DFT results

We ran LDA on NiAs-type MgTe (No. 194) (ε_[1-100] = +0.5%, uniaxial) and found that its hole mass (harmonic mean over directions) is 0.277 m_e, its energy relative to the unstrained cell is 0.124 meV/atom and its uniaxial stress, positive in tension is 0.309 GPa.

We ran PBEsol on Al4Bi3Sb (I4mm) and found that its lowest optical phonon at the zone centre (negative if imaginary) is 46.20 cm⁻¹.

We ran WC on Y3LuTe2SeS (No. 6) and found that its density of states within about 0.2 eV of the Fermi level is 0.350 states/eV per atom.

We ran rigid-ion Morse (force field) on 2H-ScCuO2 (P63/mmc) (+1.2% shear strain between [1-100] and [11-20]) and found that its energy relative to the unstrained cell is 0.449 meV/atom and its shear stress is 0.942 GPa.

We ran HSE06 on BaSiH6 (No. 225) and found that its formation energy is -0.13 eV per atom.

When zincblende CuCl (No. 216) is calculated with PBE0, the theoretical smallest direct gap is 2.376 eV. In the lab, it shows a band gap of 3.4 eV (zincblende).

We ran r2SCAN on Pt2Pd5 (C2/m) (+1% biaxial strain in the (001) plane) and found that its density of states within about 0.2 eV of the Fermi level is 1.896 states/eV per atom, its energy relative to the unstrained cell is 1.720 meV/atom and its mean in-plane stress, positive in tension is 1.834 GPa.

When Sn2VMo2Se10 (No. 164) is calculated with MS-B86bl, the magnetic moment is 0.08 μB per atom.

When rocksalt BaO (No. 225) is calculated with HSE06, the volume is 21.1 Å³ per atom.

We ran WC on CsPbBr3 (No. 63) (ε_[100] = -2%, uniaxial) and found that its theoretical band gap is 2.80 eV.

We ran v2-sregTM on LaTi2BiO6 (No. 107) and found that its magnetic moment is 0.09 μB per atom.

We ran r2SCAN on Ga5AlAs4Sb2 (P3m1) and found that its volume is 24.8 Å³ per atom.

When MnFe (P-6m2) (P-6m2 order with 56% unlike pairs) is calculated with HISS (remark: doubtful: it includes the strain energy of another functional's geometry), the energy relative to the P-3m1 order is 68.33 meV/atom.

When ZrCoZn5 (No. 123) is calculated with MACE-MPA-0 (machine-learned potential), the elastic constant C44 is 65.73 GPa, the Poisson's ratio (Hill average) is 0.297, the longitudinal speed of sound in a polycrystal is 4.738 km/s, the transverse speed of sound in a polycrystal is 2.545 km/s and the elastic Debye temperature is 333.7 K.

When VNi2 (No. 139) is calculated with r2SCAN, the volume is 11.3 Å³ per atom. In experiments on VNi2 (Immm), the volume is 11.57 Å³/atom (diffraction).

We ran LDA on BI3 (No. 176) (under 6 GPa pressure) and found that its electron effective mass is 0.59 electron masses.

When ScCr4C4 (I4/m) is calculated with vdW-DF-cx, the density of states within about 0.2 eV of the Fermi level is 0.776 states/eV per atom.

We ran DD-RSH-CAM on zincblende CdSe (No. 216) and found that its theoretical smallest direct gap is 1.583 eV. Experimentally, CdSe (F-43m) has a band gap of 1.7 eV (sphalerite, 300 K, direct).

When Ir7Ga (No. 225) is calculated with PET-MAD-S 1.6 (machine-learned potential), the lowest optical phonon at the zone centre (negative if imaginary) is 58.05 cm⁻¹.

When Rh2Au (No. 164) is calculated with PET-OMat-S (machine-learned potential), the elastic constant C44 is 59.87 GPa, the Poisson's ratio (Hill average) is 0.334, the longitudinal speed of sound in a polycrystal is 4.429 km/s, the transverse speed of sound in a polycrystal is 2.212 km/s and the elastic Debye temperature is 297.2 K.

We ran PET-OMat-S (machine-learned potential) on Y2Ag2Cd3 (C2/m) and found that its bulk modulus is 64 GPa.

We ran PBEsol on Co3NP (No. 63) and found that its density is 7.894 g/cm³, its mean distance to the nearest neighbour is 1.961 Å, its lattice constant a is 2.802 Å, its lattice constant b is 9.833 Å, its lattice constant c is 6.773 Å and its mean distance from the Co site to its 2 nearest neighbours is 1.922 Å.

We ran r2SCAN on MgB2S4 (I4/m) and found that its formation energy is -0.74 eV per atom.

We ran r2SCAN on Y2Ru2O7 (Fd-3m) (-3% biaxial strain in the (001) plane) and found that its magnetic moment is 0.36 μB per atom.